Computed values

Within PBEsol, WC-type vanadium nitride (+2% strain applied along the [1-100] axis) (remark: without LO-TO splitting) is found to have a top optical phonon of 602 cm-1.

Within PBEsol, iridium silicide (IrSi2) (Fm-3m) (-1.2% strain applied along the [001] axis) (remark: without LO-TO splitting) is found to have a top optical phonon of 322 cm-1.

Within PET-MAD-S 1.6 (machine-learned potential), A15 IrTi3 (-1.6% strain applied along the [111] axis) (remark: without LO-TO splitting) is found to have a top optical phonon of 315 cm-1.

TiS2 (titanium disulfide) (P-3m1) was studied in GFN1-xTB (tight binding) (remark: doubtful: it relaxed to a cell whose proportions differ from the given one's by over 8%; without LO-TO splitting), where its top optical phonon equals 312 cm-1.

Within PBE, Al2PSb (R3m) (remark: without LO-TO splitting) is found to have a top optical phonon of 404 cm-1.

Within PBEsol, omega-phase niobium (remark: without LO-TO splitting) is found to have a top optical phonon of 200 cm-1.

zinc-blende GaN (F-43m) (+1.5% biaxial strain in the (001) plane) was studied in r²SCAN+D4 (remark: without LO-TO splitting), where its top optical phonon equals 546 cm-1. In experiments on unstrained GaN (F-43m), the highest zone-centre phonon is 552 cm⁻¹.

Within PBEsol, rock-salt TiN (Fm-3m) (+2% biaxial strain in the (001) plane) (remark: without LO-TO splitting) is found to have a top optical phonon of 553 cm-1.